DFT results

formula, space group, system, functional, remark, result, measured
CdHgSeTe, "P3m1, #156", -1.5% strain applied along the [0001] axis, PET-OMAD-S (machine-learned potential), without LO-TO splitting, highest-frequency Γ mode without LO–TO splitting 162 cm-1, -
ordered Zr0.5Ti0.5O2, "I-4m2, #119", -, DFT-LDA, -, volume 12 Å³ per atom, -
NbO6RuSr2, "I4/m, #87", -, SevenNet-0 (machine-learned potential), -, volume 13 Å³ per atom, -
Si2Sn, "I4/mmm, #139", -, DFT (PBEsol), -, DOS near EF (about ±0.2 eV) 0.456 states/eV per atom; Fermi-surface average of vF 12.53 10⁵ m/s, -
Ga3O6Sb, "R3, #146", -, SevenNet-l3i5+D3(BJ) (machine-learned potential), -, heat of formation -1.7 eV per atom, -
CLi, "Immm, #71", "(010) biaxial strain, ε = +3%", DFT (PBEsol), without LO-TO splitting, highest-frequency Γ mode without LO–TO splitting 1886 cm-1, "unstrained CLi (Immm): highest zone-centre phonon = 1872 cm⁻¹ (powder, Raman at room temperature)"
nickelous iodide, -, 2D form, DFT (PBE), -, ionization potential (IP) 5.2 eV, -
elemental bismuth-IV, -, "(001) biaxial strain, ε = -0.5%", PET-OMat-S (machine-learned potential), -, volume 32 Å³ per atom, "unstrained Bi (R-3m): volume = 34.99 Å³/atom (4 K, diffraction)"